Simulation summary

LaPt in Cmcm, on the lattice of LaAu / PBEsol / mean nearest-neighbour distance 3.118 Å / Pt-site bond length averaged over the 9 nearest neighbours 3.141 Å
HfO2 in Pca21 / PBE / V/N 11 Å³ per atom; vs measured: HfO2 (P21/c): volume = 11.53 Å³/atom (diffraction)